Simulation summary

NiCuSn in I4mm; GGA-PBEsol; average volume per atom: 14.2 Å3/atom
Al2PSb in P3m1, (0001) in-plane biaxial strain of -1.5%; r2SCAN+D3(BJ); average volume per atom: 23.8 Å3/atom
NaCl-type strontium sulphide; r²SCAN; average volume per atom: 27.6 Å3/atom; vs measured: volume = 27.14 Å³/atom (diffraction)
N2NbV in P-6m2; GGA-PBEsol; average volume per atom: 9.4 Å3/atom
rock-salt RbF in Fm-3m; GGA-PBEsol; average volume per atom: 22.1 Å3/atom; vs measured: volume = 22.43 Å³/atom (diffraction)
Rb2SiF6 (rubidium fluorosilicate) in Fm-3m; GGA-PBEsol; average volume per atom: 16.5 Å3/atom
MoN4Zr3 in P-6m2; r²SCAN; average volume per atom: 11.5 Å3/atom
CdTe (cadmium telluride), at p = 4 GPa; SevenNet-0 (machine-learned potential); average volume per atom: 33.2 Å3/atom; vs measured: CdTe (F-43m) at ambient pressure: volume = 34.01 Å³/atom (diffraction)
rutile stannic oxide, at p = 12 GPa; GGA-PBEsol; average volume per atom: 11.6 Å3/atom; vs measured: SnO2 (P42/mnm) at ambient pressure: volume = 11.92 Å³/atom (diffraction)
bcc lithium metal; r²SCAN; average volume per atom: 21.0 Å3/atom; vs measured: volume = 21.05 Å³/atom (20 K, diffraction)
BaBi2Mg2 in P-3m1; GGA-PBEsol; average volume per atom: 33.3 Å3/atom; vs measured: volume = 33.63 Å³/atom (diffraction)
B2 CuPd in Pm-3m; r²SCAN; average volume per atom: 13.2 Å3/atom; vs measured: volume = 13.34 Å³/atom (diffraction)
GeO2 (germania) in I4_1/amd; PET-OMAD-S (machine-learned potential); average volume per atom: 10.5 Å3/atom; vs measured: GeO2 (P42/mnm): volume = 9.23 Å³/atom (diffraction)
fluorite-type barium fluoride; GGA-PBEsol (remark: doubtful); average volume per atom: 19.2 Å3/atom; vs measured: volume = 19.86 Å³/atom (diffraction)
rock-salt LiBr in Fm-3m; DFT-LDA; average volume per atom: 18.7 Å3/atom; vs measured: volume = 20.81 Å³/atom (diffraction)
SSn3Te2 in P-3m1; GGA-PBE; average volume per atom: 29.8 Å3/atom